Calculated properties

Experimentally, YN (Fm-3m) has a smallest direct gap of 1.45 eV (powder, optical absorption edge). Within LDA (VWN), YN (yttrium nitride) in P4/nmm is found to have a calculated Eg^dir of 1.356 eV.
Within PET-MAD-S 1.6 (machine-learned potential), CdHgSTe in Pmm2 is found to have a heat of formation of -0.42 eV atom⁻¹.
Within r²SCAN, Pb2HgH6 in I4/mmm is found to have a heat of formation of 0.50 eV atom⁻¹.
Within rigid-ion Morse (force field), ZrTiO4 (zirconium titanate) in Cmmm (-0.75% uniaxial strain parallel to [001]) is found to have a ΔE vs. the undeformed cell of 0.699 meV/atom and a uniaxial tensile stress (negative in compression) of -2.578 GPa.